DFT results

formula; symmetry; case; lab value; method; result
Hf3ZrMoWN6; R3; (0001) in-plane biaxial strain of +1.2%; -; r2SCAN; "lattice constant a 5.279 Å; lattice constant c 17.22 Å; density 11.88 g/cm³; mean distance to the nearest neighbour 2.240 Å; shortest distance from W to its first shell of neighbours 2.209 Å; longest distance from W to its first shell of neighbours 2.259 Å"
PbSi4CGe4; Imm2; +1% biaxial strain in the (001) plane; -; r2SCAN; "lattice constant a 3.816 Å; lattice constant b 3.954 Å; lattice constant c 27.60 Å; density 4.961 g/cm³; mean distance to the nearest neighbour 2.323 Å; shortest distance from C to its first shell of neighbours 2.091 Å"
Si2CN4; Aea2; (001) in-plane biaxial strain of +2.4%; Si2CN4 (Aea2): a = 5.44, b = 13.58, c = 4.81 Å (powder, diffraction, on the paper's own axes); PBE; "lattice constant a 5.661 Å; lattice constant b 14.34 Å; lattice constant c 4.832 Å; density 2.103 g/cm³; mean distance to the nearest neighbour 1.516 Å; shortest distance from C to its first shell of neighbours 1.222 Å"
Eu7Co4InGa12; P4/m; -; -; PBE+U; "lattice constant a 10.84 Å; lattice constant c 4.495 Å"
In2Ga2SSe3; R3m; -1.6% biaxial strain in the (0001) plane; -; PBE+D3(BJ); "lattice constant a 3.790 Å; lattice constant c 49.01 Å; density 5.215 g/cm³; mean distance to the nearest neighbour 2.527 Å; shortest distance from Se to its first shell of neighbours 2.483 Å; longest distance from Se to its first shell of neighbours 2.611 Å"
γ-TiH; P42/mmc; +3% biaxial strain in the (001) plane; -; PBE; "lattice constant a 3.037 Å; lattice constant c 4.469 Å; density 3.938 g/cm³; mean distance to the nearest neighbour 1.885 Å; shortest distance from Ti to its first shell of neighbours 1.885 Å; longest distance from Ti to its first shell of neighbours 1.885 Å"
InGa4AlN6; P3m1; -3% uniaxial strain along [0001]; -; PBEsol; "lattice constant a 3.245 Å; lattice constant c 15.36 Å; density 5.985 g/cm³; mean distance to the nearest neighbour 1.925 Å; shortest distance from Al to its first shell of neighbours 1.868 Å; longest distance from Al to its first shell of neighbours 1.942 Å"
Sc2O3 (scandium sesquioxide); C2/m; -2.4% [001] uniaxial strain; unstrained Sc2O3 (body-centred cubic, Ia-3): density = 3.864 g/cm³; r2SCAN; "lattice constant a 11.97 Å; lattice constant b 3.179 Å; lattice constant c 6.615 Å; density 3.827 g/cm³; mean distance to the nearest neighbour 2.033 Å; shortest distance from Sc to its first shell of neighbours 2.007 Å"
CaSrTi2O6; Amm2; -3% biaxial strain in the (001) plane; -; r2SCAN; "lattice constant a 7.502 Å; lattice constant b 5.331 Å; lattice constant c 5.673 Å; density 4.676 g/cm³; mean distance to the nearest neighbour 1.991 Å; shortest distance from Ti to its first shell of neighbours 1.843 Å"
NbW3S7Se; P3m1; +1.6% [11-20] uniaxial strain; -; r2SCAN+D3(BJ); "lattice constant a 3.226 Å; lattice constant c 24.73 Å; density 6.991 g/cm³; mean distance to the nearest neighbour 2.427 Å; shortest distance from S to its first shell of neighbours 2.403 Å; longest distance from S to its first shell of neighbours 2.453 Å"
Gd2Re3Ge2Si2; P21/c; -; -; PBE+U; "lattice constant a 6.849 Å; lattice constant b 6.818 Å; lattice constant c 7.091 Å; β of the conventional cell 111.1 °"
Ta3WC4; R-3m; -1% [0001] uniaxial strain; -; PBEsol; "lattice constant a 3.135 Å; lattice constant c 30.28 Å; density 14.98 g/cm³; mean distance to the nearest neighbour 2.199 Å; shortest distance from Ta to its first shell of neighbours 2.207 Å; longest distance from Ta to its first shell of neighbours 2.218 Å"
TiVS2Se2; -; isolated sheet; -; PBEsol; "lattice constant a 3.287 Å; lattice constant b 5.705 Å; mean distance to the nearest neighbour 2.395 Å; height between the outermost atoms 3.211 Å"
SnSi2Ge3; P3m1; -1.6% biaxial strain in the (11-20) plane; -; PBE; "lattice constant a 4.049 Å; lattice constant c 19.99 Å; density 4.536 g/cm³; mean distance to the nearest neighbour 2.448 Å; shortest distance from Sn to its first shell of neighbours 2.575 Å; longest distance from Sn to its first shell of neighbours 2.648 Å"
MgCo6P4; P-6m2; +2% uniaxial strain along [0001]; unstrained MgCo6P4 (P-6m2): a = 6.609, c = 3.38 Å (diffraction); r2SCAN; "lattice constant a 6.461 Å; lattice constant c 3.403 Å; density 6.773 g/cm³; mean distance to the nearest neighbour 2.243 Å; shortest distance from Mg to its first shell of neighbours 2.688 Å; longest distance from Mg to its first shell of neighbours 2.811 Å"
K6CdTe4; P63mc; -; -; PBE; "lattice constant a 11.16 Å; lattice constant c 8.509 Å; density 3.102 g/cm³; mean distance to the nearest neighbour 3.246 Å"
rutile germanium(IV) oxide; P42/mnm; (001) in-plane biaxial strain of +0.5%; "unstrained GeO2 (P42/mnm): a = 4.396 Å (298 K, X-ray powder diffraction); unstrained GeO2 (tetragonal, P42/mnm): density = 6.3 g/cm³"; PBEsol; "lattice constant a 4.449 Å; lattice constant c 2.878 Å; density 6.100 g/cm³; mean distance to the nearest neighbour 1.884 Å; shortest distance from O to its first shell of neighbours 1.884 Å; longest distance from O to its first shell of neighbours 1.929 Å"
MnS (manganous sulfide); Cmc21; -; MnS (Fm-3m): density = 4 g/cm³ (green form); PBEsol; "lattice constant a 3.815 Å; lattice constant b 6.420 Å; lattice constant c 6.320 Å; density 3.733 g/cm³; mean distance to the nearest neighbour 2.316 Å; shortest distance from Mn to its first shell of neighbours 2.316 Å"
CdZn3SSe3; R3m; -; -; PBEsol; "lattice constant a 8.025 Å; lattice constant c 9.868 Å; density 5.227 g/cm³; mean distance to the nearest neighbour 2.409 Å"
trigonal elemental selenium; -; (0001) in-plane biaxial strain of +0.8%; "unstrained Se (P3121): a = 4.36, c = 4.95 Å (298 K, crystalline); unstrained Se (grey, P3121): density = 4.8 g/cm³ (298 K)"; PBE+D3(BJ); "lattice constant a 4.092 Å; lattice constant c 5.114 Å; density 5.306 g/cm³; mean distance to the nearest neighbour 2.441 Å; shortest distance from Se to its first shell of neighbours 2.441 Å; longest distance from Se to its first shell of neighbours 2.441 Å"
InAlP2; P-4m2; -1% uniaxial strain along [001]; -; PBEsol; "lattice constant a 4.022 Å; lattice constant c 5.605 Å; density 3.732 g/cm³; mean distance to the nearest neighbour 2.418 Å; shortest distance from P to its first shell of neighbours 2.384 Å; longest distance from P to its first shell of neighbours 2.522 Å"
IrCo4Al7; Pmmm; (001) in-plane biaxial strain of -1%; -; PBE; "lattice constant a 4.127 Å; lattice constant b 5.236 Å; lattice constant c 8.162 Å; density 5.808 g/cm³; mean distance to the nearest neighbour 2.418 Å; shortest distance from Co to its first shell of neighbours 2.401 Å"
ordered Sn0.125Si0.875; Amm2; at a pressure of 1.5 GPa; -; PBEsol; "lattice constant a 3.910 Å; lattice constant b 7.840 Å; lattice constant c 11.10 Å; density 3.079 g/cm³; mean distance to the nearest neighbour 2.366 Å; mean distance from the Sn site to its 4 nearest neighbours 2.505 Å"
K3Mn2NiF9; P63/mmc; -; -; PBE+U; "lattice constant a 5.975 Å; lattice constant c 14.75 Å"
LaYRu4Sb4; C2/m; +1.5% [001] uniaxial strain; -; PBE; "lattice constant a 11.92 Å; lattice constant b 4.405 Å; lattice constant c 9.000 Å; density 8.493 g/cm³; mean distance to the nearest neighbour 2.750 Å; shortest distance from Ru to its first shell of neighbours 2.569 Å"
ordered Hf0.5Zr0.5Se2; R-3m; at a pressure of 6 GPa; -; r2SCAN; "lattice constant a 4.927 Å; lattice constant c 17.68 Å; density 7.851 g/cm³; mean distance to the nearest neighbour 2.635 Å; mean distance from the Se site to its 4 nearest neighbours 2.805 Å"
SnSiO4; C2221; -; -; PBE; "lattice constant a 7.432 Å; lattice constant b 7.442 Å; lattice constant c 7.571 Å; density 3.344 g/cm³; mean distance to the nearest neighbour 1.693 Å; shortest distance from Si to its first shell of neighbours 1.640 Å"
SrAl2HfO6; Imm2; (001) in-plane biaxial strain of +0.8%; -; PBE; "lattice constant a 5.420 Å; lattice constant b 7.569 Å; lattice constant c 5.227 Å; density 6.444 g/cm³; mean distance to the nearest neighbour 1.973 Å; shortest distance from Sr to its first shell of neighbours 2.319 Å"
TaNbO5; Pm; at 4 GPa; -; LDA; "lattice constant a 3.778 Å; lattice constant b 3.792 Å; lattice constant c 6.669 Å; density 6.396 g/cm³; mean distance to the nearest neighbour 1.893 Å; longest distance from Ta to its first shell of neighbours 2.123 Å"
Ga3AlSb4; Pmm2; -; -; LDA; "lattice constant a 4.298 Å; lattice constant b 8.604 Å; lattice constant c 6.066 Å; density 5.354 g/cm³; mean distance to the nearest neighbour 2.627 Å"
NiAs-type titanium monoantimonide; -; initial structure: P63/mmc; a = 4.115, c = 6.264 Å (B8_1); r2SCAN; "lattice constant a 4.052 Å; lattice constant c 6.202 Å; density 6.387 g/cm³; mean distance to the nearest neighbour 2.807 Å; shortest distance from Ti to another atom 2.807 Å"
Mn4PbCr3O12; Im-3; -; -; PBE+U; lattice constant a 7.554 Å